- dibismuth tritelluride (R-3m), sheet, 1 layer: HSE03 computed VBM–CBM gap 1.38 eV [lab value: Bi2Te3 (rhombohedral tetradymite, R-3m): band gap 0.14 eV (film, 10 layers, 300 K, ARPES)]
- Zn4S3Se (P3m1), (11-20) surface, 9.6 Å film: r²SCAN+D3(BJ)-ATM CBM depth below vacuum 3.32 eV
- ordered Ge0.8Si0.2(100) (C2/m), 17.1 Å film, hydrogen-capped: DFT-LDA (remark: doubtful: the cell's symmetry or starting geometry may have kept it from a lower structure) ionization energy 4.54 eV
- CsCaI2Br (Pmmm), neutral Br_I center, 30-atom cell, from the pure elements: PBE+D3(BJ) (remark: doubtful: it includes the strain energy of another functional's geometry) energy of formation -0.43 eV
- MoGeSi (I4mm): PET-OMat-S (machine-learned potential) bulk modulus B0 175 GPa
- LuThAl6 (P-6m2), neutral B_i center, 24-atom cell: r²SCAN greatest distance moved by any host atom 0.090 Å
- Ti2WNbSi4 (Pmm2): GGA-PBE volume per atom 15.2 Å^3/atom
- AlB2-type niobium diboride(11-20), 6.2 Å film: DFT-LDA (remark: doubtful: it includes the strain energy of another functional's geometry) surface formation energy 3.21 J/m^2
- wolframite-type scandium orthoniobate (P2/c): GGA-PBEsol computed maximum bandgap in the neighbourhood of the Fermi energy 3.543 eV, computed HOMO-LUMO gap 3.543 eV [lab value: optical gap 4.8 eV (from a fit with excitons, not a Tauc plot, at room temperature, by diffuse reflectance, on a powder)]
- Co2Al3 (C2/m), Fe substituting for Co, 8.33% Fe: GGA-PBEsol unit cell dimension a 8.578 Å, b 2.738 Å, c 6.460 Å, doped-site bond distance d_avg, averaged over the 12 nearest neighbours 2.584 Å, relative change in mean atomic volume -0.019 %
- TiSnS3Se (P3m1), neutral S vacancy (site 1 of 3), 24-atom cell: PBE+D3(BJ) net spin magnetisation per cell 1.936 μ_B, largest local spin magnetic moment μ_spin 0.430 μ_B
- In5P3Sb2 (R3m), (11-20) surface, 4.3 Å film: PBE0 computed Eg^dir 2.899 eV
- TaSi5Ge6 (P-4m2): GGA-PBEsol DOS within ~0.4 eV of EF 0.332 states/eV per atom
- TaTiB2(10-10) (R-3m), 5.6 Å film: GGA-PBE average distance from each atom to its closest neighbor 2.082 Å, vertical distance between the film's topmost and bottommost nuclei 5.725 Å, shortest interatomic distance 1.734 Å
- PdTa2S2Se4 (Cm): GGA-PBEsol (remark: doubtful: it includes the strain energy of another functional's geometry) formation energy per atom -0.77 eV per atom
- WIrO4(010) (Cmmm), 10.0 Å film: GGA-PBE workfunction 4.72 eV
- β-cristobalite silicon(IV) oxide(110) (I-42d), 10.7 Å film: PBE0@PBE computed VBM–CBM gap 6.32 eV [lab value: bulk SiO2 (amorphous, fused silica): band gap 9.0 eV (298 K)]
- MgZn2Te3(100) (Imm2), 4.4 Å film: WC ionization energy 5.59 eV
- TiPtSi2(100) (Pmn21), 5.3 Å film: PET-MAD-S 1.6 (machine-learned potential) surface formation energy 1.64 J/m^2
- Hf2ZrC3 (P-3m1): DFT-LDA DOS within ~0.4 eV of EF 0.151 states/eV per atom
- FeCoNi (P3m1), neutral Co_Fe center, 27-atom cell, from the pure elements: GGA-PBE energy of formation -0.14 eV
- ordered Mg0.5Zn1.5Sn0.5Si0.5O4 (R3m): GGA-PBEsol transverse sound velocity vt of the polycrystalline aggregate 3.124 km s⁻¹, Debye temperature derived from elastic moduli 476.7 K
- CrMo2B12 (Immm): SevenNet-0 (machine-learned potential) formation energy per atom -0.24 eV per atom
- Hf2ZrSe3S3, sheet: HSE06@PBE computed VBM–CBM gap 1.64 eV